Simulation summary

When Ni16CuGa7Al8 in Cmm2, No. 35 is calculated with r2SCAN meta-GGA, the volume per atom is 11.8 Å3/atom.

When Pt4Au7Cd in P3m1 is calculated with r2SCAN meta-GGA, the volume per atom is 16.8 Å3/atom.

We ran r2SCAN meta-GGA on LaNi2Si2 in I4/mmm, No. 139 and found that its volume per atom is 16.3 Å3/atom.

When Ta5NbIr4Pt2Al4Sb2 in C2 is calculated with r2SCAN meta-GGA, the volume per atom is 18.7 Å3/atom.

When β-KBiS2 is calculated with r2SCAN+rVV10, the volume per atom is 26.8 Å3/atom. In the lab, KBiS2 (R-3m) shows a volume of 27.18 Å³/atom (293 K, diffraction).

When Cd3BeTe4 in P63mc, No. 186 is calculated with r2SCAN+rVV10, the volume per atom is 31.1 Å3/atom.

When Ca4Sb3 in I-43d, No. 220 is calculated with r2SCAN meta-GGA, the volume per atom is 30.4 Å3/atom.

We ran r2SCAN meta-GGA on MgZnHf2N4 in R3m, No. 160 and found that its volume per atom is 11.7 Å3/atom.

When Hg2Co12Si16O41Cl8 in Cm, No. 8 is calculated with r2SCAN+U+rVV10, the volume per atom is 13.6 Å3/atom.

When WSi2O7 in P4212, No. 90 is calculated with r2SCAN meta-GGA, the volume per atom is 15.0 Å3/atom.

When Cs2K2MgIn2As4 in Pbcm is calculated with r2SCAN+rVV10, the volume per atom is 32.8 Å3/atom.

We ran r2SCAN meta-GGA on ScNiSi in Pnma, No. 62 and found that its volume per atom is 14.7 Å3/atom. Measurements on it find a volume of 14.81 Å³/atom (diffraction).

When Cu6GeSi2S9 in P1, No. 1 is calculated with r2SCAN meta-GGA, the volume per atom is 17.7 Å3/atom.

When Ba2SrTi3O9 in P-1, No. 2 is calculated with HSE06 hybrid DFT, the volume per atom is 18.4 Å3/atom.

We ran r2SCAN+rVV10 on Li5InTe3 in P-3m1, No. 164 and found that its volume per atom is 24.9 Å3/atom.

When BaPt4 in R-3m, No. 166 is calculated with r2SCAN meta-GGA, the volume per atom is 19.8 Å3/atom.